Crystal  Symmetry  Case  Method  Atomic volume [Å³/atom]  lab value
elpasolite-type Cs2NaAlF6  -  -  LDA  14.8  Cs2NaAlF6 (R-3m): volume 16.42 Å³/atom (diffraction)
AgCu2SbTe4  I-42m, tetragonal  -  HSE06  29.8  -
Y2ScPt6Pd3  C2/m  -1.5% biaxial strain in the (010) plane  HSE06  16.4  -
ordered Mg0.25Cd0.25Zn0.5Te  R3m, rhombohedral  -  PBEsol  30.8  -
scheelite-type BaWO4  I41/a, tetragonal  initialized in the I41/a phase  r2SCAN  16.9  -
RbIF  I4/mmm, tetragonal  -  HISS  30.5  -
Mg-Pt-Ni compound MgPt2Ni  C2/m, monoclinic  -  r2SCAN  14.1  -
bct Si  I4/mmm, tetragonal  under 6 GPa  Tersoff (force field)  20.0  Si (Fd-3m) at ambient pressure: volume 20.02 Å³/atom (diffraction)